According to PET-MAD-S 1.6 (machine-learned potential), Hf1 N2 Nb1 (space group No. 194) (remark: without LO-TO splitting) has a highest-frequency Γ mode without LO–TO splitting of 623 cm⁻¹.
According to DFT (r2SCAN), Ag4 Ga1 Mg1 Zn2 (space group No. 123) has a formation energy per atom of 0.0 eV atom⁻¹.
According to PBEsol+SOC, ordered Sn<sub>0.5</sub>Ge<sub>0.5</sub>Se<sub>2</sub> (space group No. 5) (-2% [100] uniaxial strain) has a calculated min. direct gap of 1.396 eV.
According to HISS+SOC, Fr4 Sb2 Zn1 (space group No. 166) has an average volume per atom of 55 Å³ per atom.
At the HISS level, MoSiGe (space group P3212) (at 9 GPa) shows an average volume per atom of 13 Å³ per atom.
According to hybrid DFT (HSE06), Ga6 O12 Sr4 Te1 (space group No. 217) has a calculated min. direct gap of 3.199 eV.
According to AM05, Ti2MoSn (space group Cmcm) (remark: doubtful: it includes the strain energy of another functional's geometry) has a formation energy per atom of -0.4 eV atom⁻¹.
At the optB88-vdW level, Cu1 Ga2 La1 Zn1 (space group No. 119) shows a density of states within about 0.2 eV of the Fermi energy of 0.415 states/eV per atom.
At the HSEsol level, ordered Ag<sub>2</sub>Te<sub>0.5</sub>Se<sub>0.5</sub> (space group No. 99) shows a calculated band gap of 1.7 eV.
At the optB86b-vdW level, TiSiO4 (space group Pnc2) shows a formation energy per atom of -3.0 eV atom⁻¹.
At the hybrid DFT (HSE06) level, Nb1 Rh1 (space group No. 221) (in the MnRh lattice) shows a density of states within about 0.2 eV of the Fermi energy of 1.252 states/eV per atom and a mean carrier speed at the Fermi energy of 5.303 10⁵ m/s.
At the DFT-PBEsol level, Cr3Ir (space group Pm-3n) shows a formation energy per atom of -0.1 eV atom⁻¹.
According to PBEsol+SOC, BaFeO3 (space group Pm-3m) (-2.25% biaxial strain in the (001) plane) has a magnetic moment per atom of 0.7 Bohr magnetons per atom. In the lab, unstrained BaFeO3 (cubic perovskite, Pm-3m) shows a saturation moment per atom of 0.7 μB (powder, in a saturating field, magnetisation).
According to PET-OMat-S (machine-learned potential), As2 In3 (space group No. 166) (in the Sc<sub>3</sub>As<sub>2</sub> lattice) has a lowest optical-branch frequency at the BZ center (negative for an imaginary mode) of 60.13 cm⁻¹.
According to HSE12s, Hg1 Na1 S4 Sb1 (space group No. 82) (remark: without LO-TO splitting) has a highest-frequency Γ mode without LO–TO splitting of 392 cm⁻¹.
According to AM05, ordered Si<sub>0.3</sub>Ge<sub>0.7</sub> (space group No. 160) (-1% (0001) biaxial strain) has an average volume per atom of 22 Å³ per atom.
At the DFT-PBEsol level, Au1 Ni4 (space group No. 12) (remark: doubtful: it relaxed to a cell whose proportions differ from the given one's by over 8%) shows an average volume per atom of 12 Å³ per atom.
According to r²SCAN+D3(BJ), Br1 F1 I1 Sc1 (space group No. 160) (remark: without LO-TO splitting) has a highest-frequency Γ mode without LO–TO splitting of 332 cm⁻¹.
At the hybrid DFT (HSE06) level, Al1 S1 Sc1 Se3 Zn1 (space group No. 1) shows a calculated min. direct gap of 3.491 eV.
According to DFT (LDA), C1 In1 Y2 (space group No. 166) has a mean carrier speed at the Fermi energy of 2.908 10⁵ m/s.
According to hybrid DFT (HSE06), Ag1 Ir1 Sc2 (space group No. 123) has an elastic stiffness constant C<sub>13</sub> of 89.04 GPa, an elastic stiffness constant C<sub>33</sub> of 211.4 GPa, an elastic stiffness constant C<sub>44</sub> of 63.32 GPa, a ν<sub>H</sub> of 0.316, an aggregate compressional wave velocity V<sub>P</sub> of 4.764 km/s and a transverse wave speed c<sub>T</sub> in a polycrystalline solid of 2.470 km/s.
At the hybrid DFT (HSE06) level, Bi2 Lu1 Y1 (space group No. 12) shows a calculated band gap of 0.0 eV.
According to r²SCAN0, Ca1 Fe1 O1 S1 (space group No. 36) has a maximum spin magnetic moment on a single atom of 3.334 μB.
At the rSCAN level, Mo1 Nb1 Pt6 (space group No. 187) (remark: doubtful: it includes the strain energy of another functional's geometry) shows an excess enthalpy over a mechanical mixture of P63/mmc MoPt<sub>3</sub> and P63/mmc NbPt<sub>3</sub> of -2.170 meV/atom.